With r2SCAN+rVV10, we obtain for GdSiZn [#187] a cell volume per atom of 20 Å³ per atom. Calculations on AuGaO2 [P63/mmc] with r²SCAN yield a cell volume per atom of 12 Å³ per atom. Calculations on BaLi2S4Si [#121] with r²SCAN yield a cell volume per atom of 22 Å³ per atom. With r²SCAN, we obtain for Ag2GaInO4 [#164] a cell volume per atom of 13 Å³ per atom. With r²SCAN, we obtain for BaMg2Au3 [Cmcm] a cell volume per atom of 24 Å³ per atom. Calculations on CoF9Ga2 [#12] with r²SCAN yield a cell volume per atom of 13 Å³ per atom. With HSEsol, we obtain for Cd4Mg12SeTe15 [#160] a cell volume per atom of 33 Å³ per atom. With r2SCANh, we obtain for AlO48Rh7Sr16Ta8 [#87] a cell volume per atom of 12 Å³ per atom. Calculations on BaO24Sr7Ti8 [#221] with r²SCAN yield a cell volume per atom of 12 Å³ per atom. Calculations on Bi2Mg [#12] with r2SCAN+rVV10 yield a cell volume per atom of 29 Å³ per atom. Calculations on Cu2FeSiSe4 [I-42m] with r²SCAN yield a cell volume per atom of 21 Å³ per atom. Calculations on CaLaCo4As4 [P4/mmm] with r²SCAN yield a cell volume per atom of 17 Å³ per atom. With r²SCAN, we obtain for CaPt2Zn4 [#139] a cell volume per atom of 16 Å³ per atom. In experiments on SnTe (Fm-3m), the volume is 31.55 Å³/atom (diffraction). With r²SCAN, we obtain for rhombohedral SnTe a cell volume per atom of 33 Å³ per atom. With r2SCAN+U, we obtain for Co2O8SrV2 [#110] a cell volume per atom of 12 Å³ per atom. In experiments on BaIrO3 (Pm-3m), the volume is 13.79 Å³/atom (diffraction). Calculations on BaIrO3 [#63] with r²SCAN yield a cell volume per atom of 14 Å³ per atom. Calculations on AgCr8F48Mg3 [#2] with r2SCAN+U+rVV10 yield a cell volume per atom of 12 Å³ per atom. With r²SCAN, we obtain for ScZr3 [#221] (spin-paired calculation) a cell volume per atom of 23 Å³ per atom. Calculations on AlMn2 [#139] (spin-paired calculation) with r2SCAN+rVV10 yield a cell volume per atom of 11 Å³ per atom. With r²SCAN, we obtain for Sb3Sn3Ti10 [#189] a cell volume per atom of 19 Å³ per atom. Calculations on Pb2Te3Tl2 [#15] with r2SCAN+rVV10 yield a cell volume per atom of 36 Å³ per atom. Calculations on Cu2CdSiTe2Se2 [Fmm2] with r2SCAN+rVV10 yield a cell volume per atom of 25 Å³ per atom. With r²SCAN, we obtain for Ba15CaCu16O24 [#8] a cell volume per atom of 21 Å³ per atom. With r²SCAN, we obtain for Na3Sr2TaO6 [Fddd] a cell volume per atom of 14 Å³ per atom.